Calculated properties

Calculations on Ge11S2 (space group Cmcm) with DFT-HSE06 yield a theoretical direct gap Eg^dir of 0.63 eV, a theoretical SOC-corrected band gap of 0.56 eV, a density of 4.32 g cm⁻³ and an energy relative to the most stable decomposition products of 35 meV atom⁻¹. Calculations on ordered Sc2Se0.5S2.5 (space group C2/m) with DFT-HSE06 yield a theoretical direct gap Eg^dir of 0.99 eV and a theoretical SOC-corrected band gap of 0.95 eV. With DFT-HSE06, we obtain for GaPO4 (space group Pbca) a theoretical direct gap Eg^dir of 6.65 eV, a density of 2.93 g cm⁻³ and an energy relative to the most stable decomposition products of 10 meV atom⁻¹. Experiment gives GaPO4 (P3121) a band gap of 7.1 eV. Experiment gives GaPO4 (α-quartz homeotype, P3121) a density of 3.57 g/cm³ (single crystal, 298 K). With DFT-HSE06, we obtain for Hf2N2Po (space group P21/m) a theoretical direct gap Eg^dir of 1.52 eV and a theoretical SOC-corrected band gap of 0.60 eV. Calculations on HfV2N3 (space group P2/c) with DFT-r2SCAN yield a theoretical direct gap Eg^dir of 0.26 eV. With DFT-HSE06, we obtain for ordered BeSe0.5S0.5 (space group I-42d) a theoretical direct gap Eg^dir of 3.67 eV, a theoretical SOC-corrected band gap of 3.58 eV, a density of 3.43 g cm⁻³ and an energy relative to the most stable decomposition products of 10 meV atom⁻¹. Calculations on Cs2GaAlSe4 (space group C2/c) with DFT-HSE06 yield a theoretical direct gap Eg^dir of 3.11 eV and a theoretical SOC-corrected band gap of 3.08 eV. Calculations on Cd2ZnTeSe2 (space group P3m1) with DFT-HSE06 yield a theoretical direct gap Eg^dir of 1.51 eV and a theoretical SOC-corrected band gap of 1.24 eV. With DFT-HSE06, we obtain for CuAlCl4 (space group P-42c) a theoretical direct gap Eg^dir of 4.70 eV. In the lab, it shows an optical gap of 4.39 eV (powder, diffuse reflectance). Calculations on Ge2SiS6 (space group Ibam) with DFT-HSE06 yield a theoretical direct gap Eg^dir of 2.97 eV, a theoretical SOC-corrected band gap of 2.72 eV, a density of 2.77 g cm⁻³ and an energy relative to the most stable decomposition products of 75 meV atom⁻¹. With DFT-HSE06, we obtain for Ca3SnBr8 (space group R-3m) a theoretical direct gap Eg^dir of 3.28 eV. Calculations on CuIrO2 (space group R-3m) with DFT-HSE06 yield a theoretical direct gap Eg^dir of 2.98 eV. Calculations on NaLi3Mg4Sb4O16 (space group C2) with DFT-HSE06 yield a theoretical direct gap Eg^dir of 4.04 eV. With DFT-HSE06, we obtain for Pb2CdS3 (space group P3m1) a theoretical direct gap Eg^dir of 1.67 eV and a theoretical SOC-corrected band gap of 1.19 eV. Calculations on Mg10Ni5Sc4O21 (space group C2/m) with DFT-HSE06 yield a theoretical direct gap Eg^dir of 5.29 eV and an energy relative to the most stable decomposition products of 50 meV atom⁻¹. Calculations on HfTeO4 (space group Pna21) with DFT-r2SCAN yield a theoretical direct gap Eg^dir of 2.98 eV and a theoretical SOC-corrected band gap of 2.91 eV.